Simulation summary

In the lab, unstrained MgSiO3 (R-3) shows a highest zone-centre phonon of 802 cm⁻¹ (powder, 293 K, Raman spectroscopy).
Task: estimate the DFT-PBEsol result for magnesium metasilicate post-perovskite (uniaxial ε_[010] = +2%, ε<sub>⊥</sub> = 0) (remark: without LO-TO splitting).
Answer: highest-frequency Γ mode without LO–TO splitting 793 cm-1

Q: What does hybrid DFT (HSE06) give for Sr2CuO3 (space group Immm) (+2% biaxial strain in the (010) plane, other dimensions held) (remark: without LO-TO splitting)?
A: The highest-frequency Γ mode without LO–TO splitting is 515 cm-1.

In experiments on MgO (rocksalt, Fm-3m), the highest zone-centre phonon is 401 cm⁻¹ (powder, IR absorption).
Task: estimate the DFT (r2SCAN) result for MgO (magnesium monoxide) (space group P3m1, no. 156) (remark: without LO-TO splitting).
Answer: highest-frequency Γ mode without LO–TO splitting 685 cm-1

Q: What does hybrid DFT (HSE06) give for Mg2ZrIn (space group P4/mmm) (remark: without LO-TO splitting)?
A: The highest-frequency Γ mode without LO–TO splitting is 228 cm-1.

Q: What does PET-OMat-S (machine-learned potential) give for intermetallic Rh<sub>10</sub>SnPb (space group C2/m, no. 12) (-1% axial strain in the [100] direction) (remark: without LO-TO splitting)?
A: The highest-frequency Γ mode without LO–TO splitting is 216 cm-1.

Task: estimate the DFT (r2SCAN) result for AgPS (space group Pnma, no. 62) (-1.2% biaxial strain parallel to (001)) (remark: without LO-TO splitting).
Answer: highest-frequency Γ mode without LO–TO splitting 523 cm-1

Q: What does DFT-PBEsol give for Sn3SiGe4 (space group Amm2) (remark: without LO-TO splitting)?
A: The highest-frequency Γ mode without LO–TO splitting is 333 cm-1.

Task: estimate the DFT (r2SCAN) result for BeZn4SeTe4 (space group Imm2) (-1.5% biaxial strain in the (001) plane) (remark: without LO-TO splitting).
Answer: highest-frequency Γ mode without LO–TO splitting 447 cm-1